C5H5BClNO2 (P21/c): theory against experiment

Volume. Calculations give 10.63 Å³/atom with r2SCAN+rVV10. Experiment gives 11.15 Å³/atom (120 K, diffraction).